compound  symmetry  theory  result  experimental value
orthorhombic zinc antimonite  #23  r2SCAN+rVV10  electron DOS mass 1.82 m_e; lightest principal electron mass 0.27 m_e; largest principal value of the conduction-band effective mass tensor 18.99 m_e; energy separation to the next conduction band at the CBM 0.56 eV; m*_DOS,h 1.92 m_e; lowest hole effective mass in any crystal direction 0.66 m_e  -
orthorhombic dicalcium silicide  #62  r2SCAN+rVV10  electron DOS mass 0.39 m_e; lightest principal electron mass 0.14 m_e; largest principal value of the conduction-band effective mass tensor 0.72 m_e; energy separation to the next conduction band at the CBM 0.85 eV; m*_DOS,h 0.85 m_e; lowest hole effective mass in any crystal direction 0.22 m_e  -
gamma-indium monoselenide  #160  r2SCAN+rVV10  electron DOS mass 0.12 m_e; lightest principal electron mass 0.09 m_e; largest principal value of the conduction-band effective mass tensor 0.15 m_e; energy separation to the next conduction band at the CBM 1.74 eV; m*_DOS,h 0.67 m_e; lowest hole effective mass in any crystal direction 0.11 m_e  electron mass 0.138 m_e (gamma polytype, rhombohedral, in the basal plane, cyclotron mass measurement), hole mass 0.73 m_e (γ, in the basal plane, photoluminescence)
rhombohedral YInTeSe  #160  r2SCAN+rVV10  electron DOS mass 2.35 m_e; lightest principal electron mass 0.53 m_e; largest principal value of the conduction-band effective mass tensor 2.36 m_e; energy separation to the next conduction band at the CBM 0.41 eV; m*_DOS,h 0.21 m_e; lowest hole effective mass in any crystal direction 0.12 m_e  -
trigonal BiGeSbO6  #149  r²SCAN  electron DOS mass 0.45 m_e; lightest principal electron mass 0.37 m_e; largest principal value of the conduction-band effective mass tensor 0.72 m_e; energy separation to the next conduction band at the CBM 1.76 eV; m*_DOS,h 1.04 m_e; lowest hole effective mass in any crystal direction 0.49 m_e  -
orthorhombic Cs2PdI4Br2  #44  r2SCAN+rVV10  electron DOS mass 0.439 m_e; lightest principal electron mass 0.071 m_e; largest principal value of the conduction-band effective mass tensor 1.309 m_e; energy separation to the next conduction band at the CBM 0.90 eV; m*_DOS,h 1.654 m_e; lowest hole effective mass in any crystal direction 1.088 m_e  -
Pb3Ti2O7  Imm2  r²SCAN  electron DOS mass 5.85 m_e; lightest principal electron mass 1.13 m_e; largest principal value of the conduction-band effective mass tensor 16.03 m_e; energy separation to the next conduction band at the CBM 0.24 eV; m*_DOS,h 1.58 m_e; lowest hole effective mass in any crystal direction 0.43 m_e  -
rhombohedral silver bismuth sulfide  #166  r2SCAN+rVV10  electron DOS mass 0.44 m_e; lightest principal electron mass 0.19 m_e; largest principal value of the conduction-band effective mass tensor 2.63 m_e; energy separation to the next conduction band at the CBM 1.97 eV; m*_DOS,h 1.67 m_e; lowest hole effective mass in any crystal direction 0.30 m_e  -
tetragonal CsInTe2  #119  r2SCAN+rVV10  electron DOS mass 0.19 m_e; lightest principal electron mass 0.19 m_e; largest principal value of the conduction-band effective mass tensor 0.20 m_e; energy separation to the next conduction band at the CBM 1.35 eV; m*_DOS,h 4.83 m_e; lowest hole effective mass in any crystal direction 0.69 m_e  -
stishovite (silica)  #136  r²SCAN  electron DOS mass 0.45 m_e; lightest principal electron mass 0.39 m_e; largest principal value of the conduction-band effective mass tensor 0.50 m_e; energy separation to the next conduction band at the CBM 1.16 eV; m*_DOS,h 1.30 m_e; lowest hole effective mass in any crystal direction 1.14 m_e  SiO2 (amorphous): electron mass 0.5 m_e (film, tunnelling effective mass, thermally grown thin oxide, Fowler-Nordheim tunnelling)
AgHg2AlSe4  I-42m  r2SCAN+D4  electron DOS mass 0.07 m_e; minimum interband spacing to the next-higher band over near-edge electron states 2.86 eV; lightest principal electron mass 0.07 m_e; largest principal value of the conduction-band effective mass tensor 0.08 m_e; energy separation to the next conduction band at the CBM 2.95 eV; m*_DOS,h 3.91 m_e  -
monoclinic SeSBr2  #9  r2SCAN+rVV10  electron DOS mass 2.86 m_e; lightest principal electron mass 1.47 m_e; largest principal value of the conduction-band effective mass tensor 8.52 m_e; energy separation to the next conduction band at the CBM 0.07 eV; m*_DOS,h 3.50 m_e; lowest hole effective mass in any crystal direction 0.51 m_e  -
cubic Rb2NaScI6  #225  r2SCAN+rVV10  electron DOS mass 8.98 m_e; lightest principal electron mass 2.41 m_e; largest principal value of the conduction-band effective mass tensor 2.41 m_e; energy separation to the next conduction band at the CBM 0.36 eV; m*_DOS,h 4.94 m_e; lowest hole effective mass in any crystal direction 1.19 m_e  -
orthorhombic Tl3IBr2  #63  r2SCAN+rVV10  electron DOS mass 0.72 m_e; lightest principal electron mass 0.31 m_e; largest principal value of the conduction-band effective mass tensor 0.37 m_e; energy separation to the next conduction band at the CBM 0.50 eV; m*_DOS,h 1.32 m_e; lowest hole effective mass in any crystal direction 0.34 m_e  -
SbSeI  Pnma  r2SCAN+rVV10  electron DOS mass 1.027 m_e; lightest principal electron mass 0.20 m_e; largest principal value of the conduction-band effective mass tensor 1.024 m_e; energy separation to the next conduction band at the CBM 0.11 eV; m*_DOS,h 3.594 m_e; lowest hole effective mass in any crystal direction 0.917 m_e  -
orthorhombic Ag2ZnTeI2  #31  r2SCAN+rVV10  electron DOS mass 0.16 m_e; lightest principal electron mass 0.17 m_e; largest principal value of the conduction-band effective mass tensor 0.17 m_e; energy separation to the next conduction band at the CBM 1.14 eV; m*_DOS,h 1.16 m_e; lowest hole effective mass in any crystal direction 0.41 m_e  -
rhombohedral copper chromium disulfide  #160  r²SCAN  electron DOS mass 8.80 m_e; lightest principal electron mass 1.64 m_e; largest principal value of the conduction-band effective mass tensor 44.32 m_e; energy separation to the next conduction band at the CBM 0.69 eV; m*_DOS,h 1.78 m_e; lowest hole effective mass in any crystal direction 0.91 m_e  -
monoclinic LiSrGaN2  #10  r2SCAN+rVV10  electron DOS mass 0.25 m_e; lightest principal electron mass 0.17 m_e; largest principal value of the conduction-band effective mass tensor 0.38 m_e; energy separation to the next conduction band at the CBM 1.36 eV; m*_DOS,h 2.94 m_e; lowest hole effective mass in any crystal direction 0.44 m_e  -
orthorhombic Hg2AsI  #51  r2SCAN+D4  electron DOS mass 0.10 m_e; minimum interband spacing to the next-higher band over near-edge electron states 0.87 eV; lightest principal electron mass 0.05 m_e; largest principal value of the conduction-band effective mass tensor 0.18 m_e; energy separation to the next conduction band at the CBM 0.98 eV; m*_DOS,h 2.67 m_e  -
tetragonal silver perrhenate  #88  r²SCAN  electron DOS mass 1.93 m_e; lightest principal electron mass 1.06 m_e; largest principal value of the conduction-band effective mass tensor 1.97 m_e; energy separation to the next conduction band at the CBM 0.57 eV; m*_DOS,h 12.79 m_e; lowest hole effective mass in any crystal direction 2.50 m_e  -
orthorhombic YSeBr  #59  r2SCAN+rVV10  electron DOS mass 1.97 m_e; lightest principal electron mass 0.73 m_e; largest principal value of the conduction-band effective mass tensor 1.38 m_e; energy separation to the next conduction band at the CBM 0.60 eV; m*_DOS,h 1.87 m_e; lowest hole effective mass in any crystal direction 0.44 m_e  -
half-Heusler LiMgSb  -  r²SCAN  electron DOS mass 0.86 m_e; lightest principal electron mass 0.39 m_e; largest principal value of the conduction-band effective mass tensor 0.39 m_e; energy separation to the next conduction band at the CBM 1.15 eV; m*_DOS,h 3.38 m_e; lowest hole effective mass in any crystal direction 0.41 m_e  -
rhombohedral SrPbS2  #166  r²SCAN  electron DOS mass 0.36 m_e; lightest principal electron mass 0.25 m_e; largest principal value of the conduction-band effective mass tensor 0.87 m_e; energy separation to the next conduction band at the CBM 1.39 eV; m*_DOS,h 0.43 m_e; lowest hole effective mass in any crystal direction 0.45 m_e  -
orthorhombic Li4CuCl5  #65  r2SCAN+rVV10  electron DOS mass 0.54 m_e; lightest principal electron mass 0.40 m_e; largest principal value of the conduction-band effective mass tensor 1.09 m_e; energy separation to the next conduction band at the CBM 1.27 eV; m*_DOS,h 2.56 m_e; lowest hole effective mass in any crystal direction 0.67 m_e  -